Relaxed structures from a DFT study of Ir on Ge's site in GeSe2 (I-42d)

They can include metastable forms and reference structures, such as a clean host or a free molecule. Learned potentials proposed many of the starting structures, and made any amorphous part.

A periodic cell (Ge31IrSe64, charge -1), relaxed in r2SCAN+rVV10:
96
Lattice="0 -11.5864 -9.6418 -11.5864 0 -9.6418 11.5864 0 -9.6418" pbc="T T T"
Ir 0.018 -11.571 -28.518
Se -1.258 -10.168 -25.472
Ge -2.768 -8.801 -24.241
Se -4.245 -10.192 -23.01
Se -1.429 -7.315 -22.963
Se 1.463 -10.106 -22.905
Ge -2.916 -5.909 -21.764
Ge -8.674 -11.545 -21.561
Ge 2.879 -5.789 -21.601
Se -7.078 -10.081 -20.557
Se -1.428 -10.161 -20.503
Se -4.388 -7.297 -20.522
Se 1.428 -7.271 -20.461
Se -1.524 -4.463 -20.509
Se 4.306 -10.211 -20.438
Ge -5.724 -11.521 -19.269
Ge -0.06 -5.864 -19.27
Ge -5.78 -5.815 -19.293
Ge 5.803 -5.816 -19.215
Se -9.932 -9.895 -18.306
Se -1.589 -1.71 -18.335
Se 7.217 -10.268 -18.086
Se -1.489 -7.328 -18.063
Se 1.351 -4.407 -18.067
Se 1.425 -10.156 -18.045
Se -4.292 -10.118 -17.999
Se 4.368 -7.286 -18.032
Se -7.205 -7.23 -18.035
Se -4.363 -4.397 -18.029
Ge 5.811 -8.782 -16.886
Ge -11.35 -8.643 -16.932
Ge -0.182 -2.96 -16.947
Ge -5.756 -8.668 -16.82
Ge -0.029 -8.727 -16.827
Ge -5.823 -2.969 -16.818
Se 7.325 -7.359 -15.754
Se 1.309 -1.443 -15.827
Se 1.431 -7.261 -15.672
Se 4.279 -4.276 -15.742
Se -1.436 -10.17 -15.578
Se 4.34 -10.15 -15.626
Se -7.217 -10.092 -15.613
Se -4.308 -7.263 -15.573
Se -7.276 -4.367 -15.567
Se -1.462 -4.433 -15.579
Se -4.368 -1.534 -15.616
Se -10.093 -7.165 -15.549
Ge 2.797 -2.822 -14.589
Ge 8.705 -2.945 -14.45
Ge -2.893 -8.742 -14.364
Ge 2.893 -8.678 -14.447
Ge -8.647 -8.637 -14.405
Ge -2.913 -2.976 -14.422
Ge -8.69 -2.882 -14.367
Se 7.245 -4.461 -13.353
Se 4.266 -1.431 -13.352
Se 4.36 -7.168 -13.349
Se 1.45 -4.296 -13.307
Se -1.447 -1.506 -13.269
Se -4.314 -10.197 -13.171
Se 1.493 -10.085 -13.158
Se -7.267 -1.434 -13.167
Se -1.44 -7.329 -13.125
Se -7.233 -7.231 -13.125
Se -4.334 -4.386 -13.149
Se -10.136 -4.292 -13.121
Ge 2.939 -5.713 -12.124
Ge -2.851 -0.024 -12.079
Ge 2.869 -0.003 -12.075
Ge -2.866 -5.826 -11.969
Ge 8.684 -0.087 -11.923
Se 1.524 -7.146 -10.884
Se 4.403 -4.333 -10.868
Se 7.085 -1.552 -10.92
Se 1.429 -1.443 -10.868
Se -1.424 -4.343 -10.819
Se -4.297 -1.411 -10.817
Se -1.376 -10.358 -10.677
Se -4.308 -7.25 -10.743
Se -7.252 -4.374 -10.739
Se -10.197 -1.254 -10.659
Ge 0.079 -5.741 -9.634
Ge 5.738 -0.111 -9.626
Ge 0.003 -0.009 -9.63
Se -1.304 -7.216 -8.421
Se -4.357 -4.336 -8.394
Se 1.504 -4.278 -8.429
Se -1.417 -1.454 -8.406
Se 4.306 -1.513 -8.355
Se -7.198 -1.371 -8.449
Ge -5.796 -2.85 -7.236
Ge 0.034 -2.888 -7.191
Se -1.425 -4.359 -6.047
Se -4.335 -1.471 -5.979
Se 1.435 -1.449 -5.931
Se -1.478 -1.543 -3.523

A periodic cell (Ge15IrSe32, charge -3), relaxed in r2SCAN+rVV10 with forces of up to 0.12 eV/Å left:
48
Lattice="-11.5864 0 0 0 -11.5864 0 -5.7932 -5.7932 9.6418" pbc="T T T"
Ge -11.558 -5.816 0.079
Ir -11.642 -11.758 0.522
Se -1.817 -1.798 0.791
Se -10.135 -9.791 0.89
Se -4.306 -10.204 1.164
Se -7.149 -7.254 1.176
Se -4.29 -4.353 1.211
Se -1.449 -7.172 1.328
Se -7.197 -1.488 1.278
Se -10.29 -4.299 1.356
Ge -11.958 -2.833 2.309
Ge -11.498 -8.671 2.389
Ge -5.739 -8.741 2.369
Ge -5.75 -2.953 2.482
Se -10.638 -12.506 2.648
Se -4.261 -13.059 3.617
Se -12.934 -10.157 3.644
Se -7.219 -10.163 3.553
Se -4.319 -7.275 3.571
Se -7.107 -4.352 3.73
Se -10.149 -7.255 3.752
Se -12.95 -4.319 3.9
Ge -8.772 -14.289 4.645
Ge -14.427 -8.692 4.779
Ge -8.65 -8.74 4.824
Ge -14.519 -14.497 4.955
Se -9.999 -10.355 5.941
Se -13.114 -7.189 6.042
Se -9.988 -4.419 6.001
Se -13.069 -12.978 6.101
Se -4.305 -10.063 6.053
Se -7.234 -7.379 6.112
Se -7.101 -13.243 6.19
Se -4.395 -4.281 6.219
Ge -8.496 -11.714 7.202
Ge -14.462 -11.481 7.306
Ge -8.64 -5.794 7.277
Ge -14.59 -5.835 7.382
Se -10.243 -7.294 8.334
Se -10.072 -13.043 8.431
Se -7.15 -10.201 8.414
Se -7.054 -16.187 8.478
Se -13.025 -15.965 8.467
Se -12.944 -10.074 8.482
Se -15.769 -12.985 8.577
Se -15.981 -7.175 8.704
Ge -11.498 -11.58 9.625
Ge -11.587 -5.862 9.623

A periodic cell (Ge15IrSe32, charge -3), relaxed in r2SCAN+rVV10 with forces of up to 0.17 eV/Å left:
48
Lattice="-11.5864 0 0 0 -11.5864 0 -5.7932 -5.7932 9.6418" pbc="T T T"
Ge -0.143 -5.89 0.095
Se -4.331 -10.13 1.063
Se -7.137 -7.155 1.05
Se -10.195 -4.409 1.113
Se -1.466 -1.338 1.134
Se -10.462 -10.309 1.178
Se -4.233 -4.334 1.213
Se -7.174 -1.435 1.166
Se -1.542 -7.092 1.58
Ge -5.79 -8.688 2.278
Ge -11.623 -2.806 2.264
Ge -11.631 -8.753 2.447
Ge -5.731 -2.9 2.358
Se -7.341 -10.114 3.33
Se -10.061 -13.126 3.549
Se -7.182 -4.348 3.544
Se -4.331 -13.025 3.595
Se -4.395 -7.295 3.591
Se -13.088 -10.146 3.736
Se -10.213 -7.258 3.673
Se -12.949 -4.247 3.657
Ge -8.645 -8.67 4.735
Ge -14.425 -14.413 4.844
Ge -8.615 -2.941 4.832
Ge -3.013 -8.751 4.898
Se -7.203 -12.803 5.703
Se -10.079 -10.155 5.914
Se -7.11 -7.501 6.038
Se -4.347 -4.285 5.955
Se -13.121 -12.969 6.127
Se -13.237 -7.205 6.069
Se -4.384 -10.164 6.165
Se -9.646 -4.495 6.289
Ge -8.645 -11.584 7.137
Ge -14.689 -5.795 7.327
Ge -14.568 -11.6 7.57
Ge -8.166 -5.997 7.636
Se -12.81 -10.007 8.296
Se -10.181 -7.278 8.251
Se -13.074 -15.961 8.409
Se -6.922 -14.845 8.433
Se -16.358 -13.278 8.449
Se -10.079 -13.028 8.363
Se -7.298 -10.18 8.487
Se -16.273 -7.049 8.509
Ir -6.415 -16.958 9.224
Ge -11.469 -11.473 9.526
Ge -11.549 -5.832 9.506

A periodic cell (Ge15IrSe32, charge -3), relaxed in r2SCAN+rVV10 with forces of up to 0.17 eV/Å left:
48
Lattice="-11.5864 0 0 0 -11.5864 0 -5.7932 -5.7932 9.6418" pbc="T T T"
Ge -5.721 -5.919 0.132
Ge -0.072 -5.846 0.095
Ir -11.215 -10.95 0.315
Se -4.451 -10.1 1.149
Se -7.579 -1.006 1.141
Se -1.295 -1.035 1.059
Se -9.108 -10.542 1.212
Se -10.227 -4.285 1.174
Se -7.263 -7.331 1.293
Se -1.497 -7.212 1.374
Se -4.266 -4.604 1.393
Ge -11.848 -9.259 1.945
Ge -5.841 -2.811 2.056
Ge -11.614 -2.637 2.249
Ge -5.821 -8.746 2.535
Se -10.366 -7.793 3.324
Se -4.364 -12.959 3.401
Se -13.376 -10.304 3.536
Se -10.026 -13.037 3.587
Se -7.127 -4.293 3.551
Se -12.975 -4.085 3.552
Se -4.381 -7.27 3.704
Se -7.017 -10.214 3.964
Ge -2.969 -14.309 4.703
Ge -8.81 -8.841 4.775
Ge -14.44 -8.694 4.844
Ge -8.659 -3.001 4.753
Se -13.017 -7.105 5.871
Se -10.109 -4.47 5.924
Se -4.342 -4.26 5.851
Se -7.298 -13.102 6.05
Se -13.117 -12.926 6.047
Se -10.219 -10.281 6.053
Se -7.437 -7.367 6.058
Se -4.267 -9.912 6.329
Ge -14.541 -5.73 7.128
Ge -8.752 -11.678 7.272
Ge -8.683 -5.776 7.339
Ge -14.485 -11.53 7.381
Se -12.928 -15.805 8.041
Se -7.174 -15.905 8.39
Se -7.255 -10.222 8.424
Se -16.147 -6.895 8.361
Se -10.144 -13.164 8.479
Se -10.254 -7.195 8.527
Se -15.917 -13.035 8.554
Se -12.942 -10.2 8.618
Ge -11.748 -17.23 9.517

A periodic cell (Ge15IrSe32, charge -5), relaxed in r2SCAN+rVV10 with forces of up to 0.14 eV/Å left:
48
Lattice="-11.5864 0 0 0 -11.5864 0 -5.7932 -5.7932 9.6418" pbc="T T T"
Ge -5.817 -5.78 0.056
Se -10.283 -10.262 0.968
Se -1.322 -1.262 0.97
Se -1.439 -7.222 1.138
Se -10.176 -4.348 1.12
Se -4.389 -10.062 1.196
Se -7.307 -7.217 1.225
Se -4.306 -4.381 1.241
Se -7.122 -1.467 1.243
Ge -11.533 -8.799 2.216
Ge -11.661 -2.751 2.194
Ge -5.966 -8.804 2.444
Ge -5.615 -2.795 2.487
Se -10.031 -13.023 3.402
Se -13.145 -10.126 3.436
Se -12.913 -4.164 3.549
Se -7.425 -10.178 3.598
Se -10.258 -7.385 3.551
Se -4.518 -7.293 3.608
Se -7.099 -4.273 3.636
Se -4.167 -13.004 3.653
Ge -2.874 -8.63 4.701
Ge -8.742 -2.918 4.713
Ge -8.614 -8.509 5.035
Ge -14.486 -14.614 5.092
Se -13.076 -7.011 5.713
Se -10.119 -4.553 5.725
Se -12.947 -12.811 5.925
Se -10.21 -10.253 5.91
Se -7.356 -13.106 6.04
Se -4.259 -10.037 6.023
Se -6.822 -7.018 6.958
Se -4.718 -4.526 6.982
Ge -8.802 -11.59 7.189
Ge -14.398 -11.516 7.196
Ge -8.664 -5.641 7.317
Ge -14.49 -5.934 7.353
Se -12.927 -15.964 8.346
Se -15.915 -12.977 8.328
Se -7.276 -10.156 8.342
Se -10.226 -7.213 8.296
Se -10.153 -13.036 8.522
Se -13.037 -10.078 8.529
Se -7.69 -15.734 8.775
Se -15.485 -7.42 8.805
Ir -5.79 -5.776 8.871
Ge -5.813 -11.579 9.578
Ge -11.543 -5.788 9.606

A periodic cell (Ge31IrSe64, charge -5), relaxed in r2SCAN+rVV10:
96
Lattice="0 -11.5864 -9.6418 -11.5864 0 -9.6418 11.5864 0 -9.6418" pbc="T T T"
Se -1.513 -10.137 -25.457
Se 1.435 -10.144 -22.969
Se -4.329 -10.126 -22.913
Se -1.491 -7.295 -22.886
Ge -2.871 -11.573 -21.743
Ge 2.867 -5.794 -21.707
Ge 8.711 -11.356 -21.456
Se -7.112 -10.226 -20.554
Se -1.42 -10.148 -20.522
Se 4.213 -10.131 -20.472
Se 1.414 -7.228 -20.509
Se -1.488 -4.372 -20.521
Se -4.346 -7.252 -20.443
Ge -0.009 -11.578 -19.256
Ge 5.692 -11.571 -19.283
Ge -0.07 -5.809 -19.287
Se -10.204 -10.299 -18.235
Se 7.127 -10.068 -18.164
Se -1.389 -1.284 -18.232
Se 1.424 -10.137 -18.054
Se -1.473 -7.351 -18.147
Se -7.224 -7.261 -18.094
Se 4.32 -7.18 -18.091
Se -4.373 -4.31 -18.092
Se -4.291 -10.147 -18.02
Se 1.341 -4.421 -18.016
Ge -11.497 -8.833 -17.046
Ge -0.099 -2.749 -17.039
Ge -5.777 -8.7 -16.888
Ge 5.701 -8.7 -16.856
Ge 0.033 -8.629 -16.826
Se 1.487 -1.436 -15.799
Se -7.237 -10.133 -15.695
Se -10.2 -7.313 -15.707
Se -4.325 -7.267 -15.687
Se 7.229 -7.256 -15.718
Se 1.52 -7.229 -15.743
Se -7.275 -4.312 -15.698
Se -1.4 -4.26 -15.693
Se 4.343 -4.314 -15.721
Se -4.36 -1.428 -15.704
Se -1.367 -10.114 -15.597
Se 4.315 -10.059 -15.612
Ge -8.711 -8.689 -14.526
Ge 8.695 -8.704 -14.544
Ge -2.892 -2.875 -14.528
Ge 2.879 -2.867 -14.542
Ge -2.897 -8.715 -14.448
Ge 2.672 -8.836 -14.173
Se -4.331 -10.226 -13.383
Se 4.328 -7.11 -13.422
Se 7.255 -4.474 -13.415
Se -7.269 -1.347 -13.388
Se -1.46 -7.191 -13.323
Se -10.138 -4.38 -13.318
Se -1.441 -1.417 -13.341
Se 4.315 -1.435 -13.276
Se -7.284 -7.281 -13.245
Se -4.31 -4.292 -13.249
Se 1.483 -4.275 -13.237
Se 1.075 -10.362 -12.18
Ge -2.88 -5.781 -12.066
Ge 2.959 -5.777 -12.11
Ge 8.623 -5.807 -12.101
Ge 2.851 -0.002 -12.092
Ge -8.719 -0.219 -11.811
Se -4.337 -7.225 -10.874
Se 1.474 -7.205 -10.894
Se -7.272 -4.338 -10.877
Se -1.426 -4.346 -10.872
Se 1.396 -1.429 -10.881
Se 7.103 -1.343 -10.912
Se 4.34 -4.335 -10.807
Se -4.234 -1.442 -10.842
Se -1.816 -9.862 -10.417
Se -9.778 -1.713 -10.414
Ir -0.004 -11.583 -10.286
Ge -5.804 -5.781 -9.668
Ge 0.063 -5.766 -9.654
Ge 5.793 -5.789 -9.65
Ge -5.704 -0.001 -9.646
Se -4.334 -4.385 -8.459
Se 1.462 -4.221 -8.511
Se -7.138 -1.499 -8.518
Se -1.347 -7.158 -8.385
Se -1.441 -1.431 -8.408
Se 4.274 -1.421 -8.369
Ge -5.711 -2.87 -7.211
Ge -0.048 -2.947 -7.191
Ge 5.765 -2.869 -7.246
Se -1.533 -4.35 -6.109
Se -4.323 -1.525 -5.956
Se 1.355 -1.469 -5.955
Ge 2.889 -2.866 -4.81
Ge -2.675 -2.751 -4.526
Se -1.088 -1.219 -2.536

A periodic cell (Ge15IrSe32, charge -4, atomic moments summing to 0.7 μB), relaxed in r2SCAN+rVV10 with forces of up to 0.11 eV/Å left:
48
Lattice="-11.5864 0 0 0 -11.5864 0 -5.7932 -5.7932 9.6418" pbc="T T T"
Ge -11.559 -5.793 0
Ge -5.765 -0.051 0.042
Ir -11.661 -11.579 0.755
Se -9.98 -9.709 0.77
Se -1.709 -1.846 0.872
Se -7.191 -7.246 1.119
Se -4.295 -4.372 1.176
Se -4.323 -10.169 1.259
Se -1.394 -7.178 1.268
Se -10.221 -4.399 1.323
Se -7.171 -1.492 1.318
Ge -11.366 -8.65 2.261
Ge -11.82 -2.884 2.318
Ge -5.76 -8.644 2.404
Ge -5.729 -2.992 2.489
Se -10.4 -12.654 2.71
Se -12.684 -10.519 2.815
Se -7.286 -10.083 3.546
Se -4.253 -13.131 3.669
Se -4.424 -7.217 3.671
Se -7.078 -4.409 3.737
Se -10.281 -7.247 3.866
Se -12.868 -4.36 3.904
Ge -14.28 -8.752 4.535
Ge -8.793 -2.806 4.634
Ge -8.676 -8.681 4.863
Ge -14.445 -14.546 4.967
Se -4.281 -10.03 5.927
Se -10.032 -10.292 5.968
Se -7.144 -13.198 6.091
Se -13.042 -12.954 6.058
Se -13.22 -7.197 6.108
Se -9.976 -4.468 6.084
Se -7.235 -7.355 6.168
Se -4.344 -4.265 6.269
Ge -8.541 -11.715 7.173
Ge -14.49 -11.422 7.186
Ge -8.599 -5.78 7.391
Ge -14.591 -5.851 7.474
Se -10.089 -13.047 8.426
Se -7.199 -10.184 8.377
Se -12.933 -10.056 8.398
Se -12.951 -15.968 8.475
Se -15.787 -12.94 8.457
Se -10.16 -7.289 8.468
Se -7.051 -16.104 8.571
Se -15.992 -7.107 8.843
Ge -11.539 -11.567 9.588

A periodic cell (Ge15IrSe32, charge +2, net moment 1 μB), relaxed in HSE06 with forces of up to 0.15 eV/Å left:
48
Lattice="-11.5864 0 0 0 -11.5864 0 -5.7932 -5.7932 9.6418" pbc="T T T"
Ge -5.793 -11.59 0.011
Ge -11.567 -5.802 0.01
Ge -5.787 -5.802 0.006
Ir -11.576 -0.029 0.012
Se -10.201 -10.211 1.212
Se -4.354 -10.167 1.215
Se -7.205 -7.259 1.209
Se -1.429 -7.294 1.166
Se -10.134 -4.321 1.18
Se -4.378 -4.349 1.22
Se -7.233 -1.44 1.198
Se -1.391 -1.434 1.196
Ge -5.774 -8.692 2.41
Ge -5.797 -2.884 2.403
Ge -11.616 -8.643 2.487
Ge -11.545 -2.965 2.473
Se -4.293 -13.039 3.56
Se -7.232 -10.127 3.605
Se -10.097 -7.255 3.607
Se -4.313 -7.287 3.62
Se -13.066 -4.359 3.595
Se -7.222 -4.307 3.636
Se -10.151 -13.067 3.661
Se -12.978 -10.137 3.689
Ge -14.485 -8.717 4.847
Ge -8.665 -8.704 4.823
Ge -2.903 -2.892 4.805
Ge -8.66 -14.475 4.851
Se -13.066 -13.065 6.038
Se -10.089 -10.143 6.029
Se -7.259 -7.2 6
Se -4.33 -4.378 5.98
Se -7.236 -13.081 6.11
Se -4.333 -10.138 6.068
Se -13.033 -7.292 6.068
Se -10.134 -4.301 6.061
Ge -14.479 -11.608 7.248
Ge -14.425 -5.759 7.173
Ge -8.748 -5.822 7.192
Ge -8.67 -11.576 7.259
Se -10.112 -13.006 8.449
Se -13.029 -10.184 8.437
Se -15.971 -7.189 8.428
Se -7.202 -16.001 8.507
Se -13.073 -15.945 8.488
Se -15.932 -13.035 8.455
Se -7.203 -10.153 8.458
Se -10.097 -7.235 8.49

A periodic cell (Ge15IrSe32, charge -3), relaxed in HSE06:
48
Lattice="-11.5864 0 0 0 -11.5864 0 -5.7932 -5.7932 9.6418" pbc="T T T"
Ge -5.783 -5.696 0.065
Se -10.273 -10.196 0.861
Se -4.388 -10.008 1.08
Se -1.437 -7.237 1.146
Se -1.248 -1.262 1.098
Se -7.253 -7.18 1.196
Se -10.198 -4.447 1.3
Se -4.317 -4.333 1.306
Se -7.087 -1.418 1.259
Ge -11.615 -8.845 2.209
Ge -5.875 -8.709 2.369
Ge -11.661 -2.815 2.35
Ge -5.607 -2.733 2.531
Se -13.126 -10.203 3.434
Se -10.021 -13.03 3.455
Se -10.216 -7.405 3.511
Se -4.373 -7.31 3.538
Se -4.138 -12.938 3.641
Se -7.308 -10.128 3.612
Se -7.07 -4.212 3.689
Se -12.988 -4.133 3.715
Ge -2.858 -8.717 4.702
Ge -8.724 -8.671 4.824
Ge -8.698 -2.866 4.766
Ge -14.554 -14.505 5.204
Se -13.066 -7.152 5.763
Se -10.169 -4.38 5.821
Se -12.951 -12.755 5.955
Se -10.136 -10.14 6.037
Se -7.288 -7.161 5.976
Se -7.31 -13.04 6.07
Se -4.262 -10.026 6.063
Se -4.876 -4.934 6.946
Ge -14.385 -11.48 7.236
Ge -8.755 -5.698 7.198
Ge -8.683 -11.541 7.261
Ge -14.542 -6.181 7.378
Se -13.088 -16.108 8.326
Se -15.868 -12.977 8.347
Se -10.215 -7.229 8.287
Se -7.188 -10.132 8.433
Se -10.118 -12.932 8.512
Se -13.053 -10.038 8.578
Se -7.598 -15.941 8.663
Se -15.536 -7.581 8.937
Ir -5.673 -5.88 9.072
Ge -17.34 -11.609 9.62
Ge -11.549 -5.781 9.576

A periodic cell (Ge15IrSe32, charge -4, net moment 1 μB), relaxed in HSE06:
48
Lattice="-11.5864 0 0 0 -11.5864 0 -5.7932 -5.7932 9.6418" pbc="T T T"
Ge -5.802 -5.77 0.086
Se -10.321 -10.337 0.822
Se -1.349 -1.288 0.942
Se -1.401 -7.247 1.148
Se -4.395 -10.059 1.187
Se -10.217 -4.385 1.154
Se -7.276 -7.216 1.252
Se -4.316 -4.369 1.277
Se -7.103 -1.455 1.252
Ge -11.532 -8.877 2.154
Ge -11.684 -2.768 2.195
Ge -5.92 -8.773 2.45
Ge -5.627 -2.798 2.511
Se -10.038 -13.035 3.351
Se -13.119 -10.15 3.417
Se -10.202 -7.482 3.508
Se -4.416 -7.321 3.573
Se -7.135 -4.256 3.627
Se -12.949 -4.13 3.596
Se -4.185 -13.013 3.688
Se -7.339 -10.133 3.688
Ge -2.828 -8.669 4.709
Ge -8.769 -2.905 4.69
Ge -8.643 -8.567 5.073
Ge -14.481 -14.568 5.157
Se -10.149 -4.53 5.7
Se -13.048 -7.067 5.756
Se -12.93 -12.776 5.92
Se -10.2 -10.274 5.923
Se -7.389 -13.11 6.025
Se -4.236 -10.06 6.005
Se -6.85 -6.869 6.728
Se -4.734 -4.683 6.909
Ge -8.788 -11.608 7.205
Ge -14.378 -11.503 7.204
Ge -8.71 -5.551 7.301
Ge -14.497 -6.055 7.384
Se -15.89 -12.981 8.3
Se -7.253 -10.189 8.331
Se -10.155 -7.174 8.303
Se -12.981 -16.051 8.355
Se -10.126 -13.013 8.564
Se -13.055 -10.094 8.585
Se -7.643 -15.753 8.772
Se -15.555 -7.51 8.812
Ir -5.851 -5.889 8.827
Ge -5.791 -11.61 9.557
Ge -11.53 -5.798 9.618

A periodic cell (Ge15IrSe32, charge -5), relaxed in HSE06:
48
Lattice="-11.5864 0 0 0 -11.5864 0 -5.7932 -5.7932 9.6418" pbc="T T T"
Ge -11.552 -5.739 0.167
Ir -11.664 -11.74 0.581
Se -1.799 -1.832 0.758
Se -10.176 -9.778 0.939
Se -7.097 -7.234 0.923
Se -4.271 -4.449 0.986
Se -4.367 -10.236 1.211
Se -7.097 -1.554 1.341
Se -1.38 -7.078 1.504
Se -10.319 -4.22 1.474
Ge -5.855 -8.668 2.227
Ge -5.585 -3.13 2.359
Ge -12.02 -2.791 2.37
Ge -11.476 -8.645 2.466
Se -10.764 -12.452 2.75
Se -4.366 -7.271 3.438
Se -7.234 -10.127 3.521
Se -4.228 -13.165 3.606
Se -12.986 -10.093 3.648
Se -6.95 -4.457 3.681
Se -10.152 -7.33 3.924
Se -12.935 -4.216 4.048
Ge -8.632 -2.803 4.471
Ge -2.974 -8.672 4.731
Ge -8.638 -8.839 4.927
Ge -14.492 -14.402 5.105
Se -6.97 -13.124 5.841
Se -4.452 -10.173 5.777
Se -9.849 -4.431 5.932
Se -13.271 -7.136 5.981
Se -9.938 -10.445 6.104
Se -7.219 -7.447 6.184
Se -13.126 -12.828 6.284
Se -4.393 -4.189 6.354
Ge -8.375 -11.931 7.233
Ge -8.588 -5.807 7.284
Ge -14.622 -11.254 7.36
Ge -14.653 -5.841 7.441
Se -10.224 -7.279 8.297
Se -7.127 -10.263 8.392
Se -7.012 -16.21 8.508
Se -13.014 -16.037 8.474
Se -15.894 -12.881 8.541
Se -9.561 -13.339 8.605
Se -13.578 -9.714 8.656
Se -15.939 -7.188 8.871
Ge -11.469 -11.601 9.01
Ge -11.573 -5.909 9.64

A periodic cell (Ge15IrSe32, charge -2, net moment 1 μB), relaxed in HSE06 with forces of up to 0.11 eV/Å left:
48
Lattice="-11.5864 0 0 0 -11.5864 0 -5.7932 -5.7932 9.6418" pbc="T T T"
Ge -5.793 -5.72 0.054
Se -10.259 -10.169 0.971
Se -1.226 -1.245 0.967
Se -4.377 -10.014 1.133
Se -1.466 -7.249 1.137
Se -7.262 -7.195 1.19
Se -10.219 -4.446 1.287
Se -4.34 -4.339 1.289
Se -7.118 -1.397 1.274
Ge -11.646 -8.784 2.27
Ge -11.663 -2.799 2.302
Ge -5.87 -8.688 2.386
Ge -5.662 -2.773 2.512
Se -10.052 -13.043 3.458
Se -13.107 -10.207 3.477
Se -10.21 -7.352 3.526
Se -4.189 -12.984 3.643
Se -7.307 -10.106 3.619
Se -4.364 -7.302 3.571
Se -13.024 -4.134 3.643
Se -7.113 -4.237 3.688
Ge -2.863 -8.726 4.728
Ge -8.751 -8.673 4.821
Ge -8.718 -2.872 4.776
Ge -14.611 -14.565 5.138
Se -13.014 -7.177 5.757
Se -10.184 -4.364 5.867
Se -7.323 -13.013 6.032
Se -13.026 -12.867 5.968
Se -10.168 -10.122 6.038
Se -7.322 -7.183 5.985
Se -4.287 -10.026 6.075
Se -4.805 -4.982 6.928
Ge -14.42 -11.514 7.226
Ge -8.709 -11.54 7.236
Ge -8.746 -5.693 7.213
Ge -14.424 -6.194 7.384
Se -13.052 -16.085 8.341
Se -10.192 -7.208 8.338
Se -15.915 -12.97 8.357
Se -7.219 -10.132 8.415
Se -10.136 -12.942 8.482
Se -13.059 -10.083 8.538
Se -7.549 -15.91 8.641
Se -15.517 -7.552 8.925
Ir -5.562 -5.785 9.089
Ge -11.538 -17.36 9.622
Ge -5.798 -11.597 9.615

A periodic cell (Ge15IrSe32, charge +3), relaxed in HSE06 with forces of up to 0.15 eV/Å left:
48
Lattice="-11.5864 0 0 0 -11.5864 0 -5.7932 -5.7932 9.6418" pbc="T T T"
Ge -11.577 -5.824 0.03
Ge -5.788 -5.797 0.01
Ir -11.56 -0.039 0.017
Se -1.431 -7.377 1.148
Se -4.363 -10.144 1.19
Se -7.216 -7.242 1.218
Se -10.149 -4.343 1.21
Se -4.369 -4.338 1.208
Se -7.234 -1.431 1.159
Se -1.384 -1.422 1.198
Se -10.191 -10.282 1.273
Ge -5.782 -8.677 2.409
Ge -5.792 -2.869 2.376
Ge -11.614 -8.674 2.533
Ge -11.545 -2.97 2.506
Se -4.309 -13.007 3.544
Se -7.223 -10.136 3.602
Se -10.103 -7.26 3.625
Se -4.289 -7.287 3.604
Se -13.104 -4.348 3.591
Se -7.219 -4.293 3.612
Se -10.177 -13.037 3.691
Se -12.96 -10.184 3.74
Ge -8.635 -14.452 4.837
Ge -2.935 -14.448 4.805
Ge -14.495 -8.739 4.849
Ge -8.657 -8.716 4.828
Se -4.363 -4.421 5.914
Se -10.075 -10.144 6.049
Se -7.244 -7.168 5.964
Se -13.092 -13.069 6.061
Se -7.213 -13.08 6.127
Se -4.349 -10.136 6.084
Se -13.039 -7.312 6.076
Se -10.12 -4.266 6.054
Ge -14.427 -5.751 7.135
Ge -8.742 -5.804 7.17
Ge -14.491 -11.594 7.279
Ge -8.663 -11.585 7.284
Se -13.017 -10.168 8.433
Se -16.013 -7.193 8.38
Se -7.107 -15.994 8.464
Se -13.103 -15.928 8.467
Se -15.924 -13.046 8.478
Se -10.113 -13.018 8.46
Se -7.196 -10.151 8.486
Se -10.075 -7.217 8.482
Ge -11.59 -17.36 9.625

A periodic cell (Ge15IrSe32, charge -1, net moment 2 μB), relaxed in HSE06:
48
Lattice="-11.5864 0 0 0 -11.5864 0 -5.7932 -5.7932 9.6418" pbc="T T T"
Ge -5.794 -5.735 0.024
Se -10.182 -10.145 1.001
Se -1.21 -1.248 0.971
Se -1.471 -7.281 1.138
Se -4.335 -10.048 1.156
Se -7.245 -7.219 1.171
Se -4.355 -4.325 1.247
Se -10.227 -4.431 1.295
Se -7.159 -1.362 1.267
Ge -11.627 -8.787 2.277
Ge -5.821 -8.667 2.378
Ge -11.663 -2.821 2.354
Ge -5.718 -2.809 2.474
Se -10.064 -13.036 3.473
Se -13.067 -10.192 3.531
Se -10.184 -7.346 3.501
Se -4.237 -13.004 3.604
Se -7.245 -10.097 3.613
Se -4.323 -7.271 3.562
Se -7.155 -4.26 3.67
Se -13.058 -4.168 3.658
Ge -2.868 -8.712 4.749
Ge -8.717 -14.457 4.785
Ge -8.718 -8.673 4.796
Ge -3.09 -14.578 5.1
Se -12.995 -7.182 5.799
Se -10.181 -4.362 5.893
Se -7.299 -13.005 6.005
Se -13.092 -12.916 5.951
Se -10.137 -10.113 6.017
Se -7.306 -7.177 5.979
Se -4.308 -10.008 6.086
Se -4.768 -4.939 6.965
Ge -14.455 -11.521 7.219
Ge -8.699 -11.549 7.22
Ge -8.754 -5.726 7.204
Ge -14.369 -6.13 7.399
Se -13.012 -16.042 8.37
Se -15.918 -12.969 8.389
Se -10.141 -12.954 8.448
Se -7.226 -10.137 8.422
Se -10.175 -7.227 8.365
Se -7.458 -15.904 8.544
Se -13.049 -10.099 8.489
Se -15.519 -7.494 8.943
Ir -5.565 -5.782 9.154
Ge -11.519 -17.358 9.633
Ge -5.814 -11.6 9.632
